Simulation summary

crystal  symmetry  case  theory  remark  result  lab value
shandite Sn2Co3S2  -  (10-10)-plane biaxial strain: -0.5%  PBEsol  -  unit cell dimension c 12.91 angstrom; theoretical density 7.621 g/cm3; mean NN distance 2.277 angstrom; minimum first-shell distance around Sn 2.632 angstrom; d_max from Sn to its first coordination shell 2.813 angstrom; relative change in the (10-10) interplanar spacing 0.399 %  unstrained Sn2Co3S2 (R-3m): a = 5.357, c = 13.127 Å (diffraction); unstrained Sn2Co3S2 (rhombohedral, R-3m): density 7.29 g/cm³ (123 K, calculated from X-ray cell)
SnCd2O4  C2/m, No. 12  -  r2SCAN  -  cell length a 11.06 angstrom; b 3.276 angstrom; unit cell dimension c 5.755 angstrom; theoretical density 7.195 g/cm3; mean NN distance 2.095 angstrom; lattice parameter β (conventional cell) 115.6 deg  -
TiNb4  I4/m  -  WC  -  density of electronic states g(E) within roughly 0.2 eV on either side of the Fermi level 1.603 states/eV per atom  -
NbCuSe3  C2/m, No. 12  -  r2SCAN  -  E_form -0.50 eV per atom  -
γ-Y2Si2O7  -  -  PBEsol  -  calculated direct band gap 5.003 eV  -
CSi5  C222  +3% biaxial strain in the (010) plane  MS0  -  atomic volume 17.0 Å3/atom  -
ZnSnO3  R32  on the lattice of ZnPbO3  HSEsol  -  calculated direct band gap 2.841 eV  unstrained ZnSnO3 (R-3): optical gap 3.7 eV (at an unstated temperature, by optical absorption)
FeScSrBaO6  F-43m, No. 216  -  TASK  not the ground state; doubtful  hole conductivity effective mass (directional harmonic mean) 1.294 m_e  -
KBaP  F-43m  -  LDA  -  min. optical phonon freq. at Γ (imag. as negative) 122.1 cm⁻¹  -
Hg2ZnSSe2  P3m1, No. 156  under an applied pressure of 3 GPa  r2SCAN  -  dilatation ΔV/V -3.631 %  -
HgCu2SiSeTe3  Cm, No. 8  (100) plane strained biaxially by +3%, remaining dimensions unchanged  r2SCAN  -  mean NN distance 2.543 angstrom; minimum first-shell distance around Hg 2.872 angstrom; d_max from Hg to its first coordination shell 2.896 angstrom  -
V5MnB8  C2, No. 5  (100)-plane biaxial strain: -0.5%  PBEsol  -  d_max from B to its first coordination shell 1.752 angstrom; relative change in the (100) interplanar spacing 0.128 %  -